Relaxed structures from a DFT study of Ge (Fd-3m) with Mg on 0.781% of the Ge sites (3.4×10²⁰ cm⁻³); periodic array of neutral dopants, at the undoped r2SCAN lattice

They can include metastable forms, forms that only their symmetry keeps from distorting, and reference structures, such as a clean host or a free molecule. Many lattices were held, and may come from another functional.

A doped cell (127 Ge and 1 Mg atoms), relaxed in r2SCAN on the undoped crystal's lattice:
128
Lattice="0 11.353 11.353 11.353 0 11.353 11.353 11.353 0" pbc="T T T"
Ge 0.717 0.686 0.717
Ge 3.544 3.544 0.706
Ge 6.389 6.39 0.706
Ge 9.248 9.217 0.717
Ge 3.548 0.711 3.548
Ge 0.706 3.544 3.544
Ge 3.548 6.386 3.548
Ge 9.223 6.386 3.548
Ge 6.389 9.228 3.544
Ge 12.061 9.226 3.544
Ge 9.224 12.063 3.541
Ge 6.389 3.544 3.552
Ge 4.968 4.966 4.968
Ge 7.802 7.803 4.965
Ge 10.641 10.645 4.966
Ge 13.484 13.484 4.965
Ge 6.379 0.686 6.379
Ge 3.552 3.544 6.389
Ge 9.248 3.555 6.379
Ge 0.706 6.39 6.389
Ge 6.389 6.382 6.389
Ge 12.061 6.382 6.388
Ge 3.544 9.228 6.389
Ge 9.224 9.222 6.384
Ge 14.904 9.226 6.388
Ge 6.384 12.063 6.384
Ge 12.065 12.062 6.384
Ge 9.224 14.903 6.384
Ge 7.807 4.956 7.807
Ge 4.965 7.803 7.802
Ge 10.641 7.804 7.807
Ge 7.804 10.642 7.804
Ge 13.483 10.645 7.807
Ge 10.645 13.483 7.804
Ge 16.331 13.48 7.807
Ge 13.484 16.322 7.802
Mg 9.224 0.71 9.224
Ge 6.379 3.555 9.248
Ge 12.07 3.555 9.201
Ge 3.548 6.386 9.223
Ge 9.224 6.379 9.224
Ge 14.901 6.386 9.225
Ge 0.717 9.217 9.248
Ge 6.384 9.222 9.224
Ge 12.065 9.222 9.224
Ge 17.732 9.217 9.201
Ge 3.541 12.063 9.224
Ge 9.224 12.063 9.224
Ge 14.908 12.063 9.224
Ge 6.384 14.903 9.224
Ge 12.065 14.903 9.224
Ge 9.224 17.746 9.224
Ge 10.642 4.956 10.642
Ge 7.807 7.804 10.641
Ge 13.484 7.803 10.646
Ge 4.966 10.645 10.641
Ge 10.645 10.642 10.645
Ge 16.331 10.645 10.642
Ge 7.804 13.483 10.645
Ge 13.483 13.48 10.641
Ge 10.641 16.321 10.641
Ge 16.308 16.331 10.639
Ge 13.493 19.147 10.639
Ge 19.119 13.521 10.682
Ge 9.201 3.555 12.07
Ge 6.388 6.382 12.061
Ge 12.059 6.382 12.059
Ge 3.544 9.226 12.061
Ge 9.224 9.222 12.065
Ge 14.905 9.228 12.059
Ge 6.384 12.062 12.065
Ge 12.065 12.063 12.065
Ge 17.732 12.086 12.07
Ge 9.224 14.903 12.065
Ge 14.904 14.899 12.061
Ge 12.061 17.743 12.061
Ge 13.481 4.966 13.481
Ge 10.646 7.803 13.484
Ge 16.321 7.806 13.481
Ge 7.807 10.645 13.483
Ge 13.484 10.641 13.484
Ge 19.16 10.645 13.471
Ge 4.965 13.484 13.484
Ge 10.641 13.48 13.483
Ge 16.308 13.477 13.493
Ge 21.995 13.48 13.471
Ge 7.802 16.322 13.484
Ge 13.479 16.317 13.479
Ge 19.163 16.331 13.493
Ge 10.639 19.147 13.493
Ge 16.322 19.161 13.479
Ge 13.493 22.001 13.493
Ge 9.225 6.386 14.901
Ge 6.388 9.226 14.904
Ge 12.059 9.228 14.905
Ge 9.224 12.063 14.908
Ge 14.901 12.061 14.901
Ge 12.061 14.899 14.904
Ge 17.741 14.899 14.897
Ge 14.901 17.739 14.901
Ge 13.481 7.806 16.321
Ge 10.642 10.645 16.331
Ge 16.318 10.641 16.318
Ge 7.807 13.48 16.331
Ge 13.493 13.477 16.308
Ge 19.16 13.48 16.319
Ge 10.639 16.331 16.308
Ge 16.322 16.317 16.322
Ge 21.999 16.322 16.318
Ge 19.163 19.147 16.308
Ge 13.479 19.161 16.322
Ge 16.308 22.001 16.308
Ge 9.201 9.217 17.732
Ge 12.07 12.086 17.732
Ge 14.897 14.899 17.741
Ge 17.741 17.743 17.741
Ge 10.682 13.521 19.119
Ge 19.119 21.957 19.119
Ge 13.471 10.645 19.16
Ge 16.319 13.48 19.16
Ge 13.493 16.331 19.163
Ge 19.16 16.321 19.16
Ge 16.308 19.147 19.163
Ge 21.995 19.169 19.16
Ge 13.471 13.48 21.995
Ge 16.318 16.322 21.999
Ge 19.16 19.169 21.995
Ge 22.035 21.957 22.035
